First-principles data

Q: What does HSE06+D3(BJ) give for monoclinic C2As2F12N2Te4 (P2_1/c) (at 4 GPa)?
A: The calculated smallest direct gap is 1.924 eV.

Q: What does HSEsol give for tetragonal ZrZnN2 (I4_1/amd)?
A: The calculated smallest direct gap is 2.442 eV.

Task: estimate the HSE06+D3 result for C2HgN2 (I-42d) (at 6 GPa).
Answer: calculated smallest direct gap 5.920 eV and hole effective mass m_h* harmonically averaged over directions 2.187 mₑ

Task: estimate the HSE06+D3 result for tellurite (TeO2) (+1.6% uniaxial strain along [001], other dimensions held).
Answer: calculated smallest direct gap 3.496 eV
In experiments on unstrained TeO2 (Pbca), the optical gap is 3.7 eV (optical absorption).

Task: estimate the GW (G0W0 from HSE06) result for C16H4Cl4N4 (P-1).
Answer: calculated smallest direct gap 3.380 eV

Task: estimate the HSE06 result for tetragonal TiHgCu2S4 (I-42m) (+1.5% uniaxial strain along [100]).
Answer: calculated smallest direct gap 1.472 eV, energy relative to the unstrained structure 0.435 meV atom⁻¹ and σ_uniaxial (tensile > 0) 0.591 GPa

Task: estimate the HSE12s+SOC result for monoclinic C6H8Cl2N2Ni (P2/c).
Answer: calculated smallest direct gap 4.317 eV

Q: What does HSE06 give for a sheet of Sn2SeTe (-1.2% biaxial strain in its plane)?
A: The calculated smallest direct gap is 0.774 eV, the energy relative to the unstrained structure is 2.604 meV atom⁻¹ and the mean in-plane 2D stress (positive = tensile) is -1.430 N/m.

Q: What does TASK give for triclinic Se2S (P1) (-3.6% biaxial strain in the (001) plane)?
A: The calculated smallest direct gap is 2.211 eV.

Q: What does WC give for cubic TaAlCa2O6 (Fm-3m) (on the lattice of Sr2AlTaO6)?
A: The calculated smallest direct gap is 3.514 eV.

Task: estimate the r2SCAN result for cubic Ag3SO4F (P-43m) (-2.4% biaxial strain in the (001) plane).
Answer: calculated smallest direct gap 2.108 eV

Task: estimate the B1WC result for trigonal AlGeP (P3m1).
Answer: calculated smallest direct gap 1.828 eV and 50th-percentile optical transition energy 5.009 eV

Task: estimate the HSE06 result for monoclinic NbCuO3 (P2_1/c) (+1.6% biaxial strain in the (100) plane, other dimensions held).
Answer: calculated smallest direct gap 1.975 eV and 50th-percentile optical transition energy 6.098 eV
In the lab, unstrained NbCuO3 (C2/m) shows a smallest direct gap of 2.09 eV (powder, diffuse reflectance).

Task: estimate the LDA result for cubic Mg2Ge (-1% uniaxial strain along [001]) (remark: doubtful: the gap is so narrow that the bands may be crossed or inverted).
Answer: calculated smallest direct gap 0.931 eV
As measured, unstrained Mg2Ge (antifluorite, Fm-3m) has a smallest direct gap of 1.64 eV (E0 transition at k = 0, tentative assignment, electroreflectance).

Q: What does LDA give for triclinic BiTe2Cl4 (P-1) (remark: doubtful: it relaxed to a cell whose proportions differ from the given one's by over 8%)?
A: The calculated smallest direct gap is 0.840 eV.

Task: estimate the r2SCAN result for trigonal HgZn7Se7Te (P3m1) (+2% uniaxial strain along [0001]).
Answer: calculated smallest direct gap 0.451 eV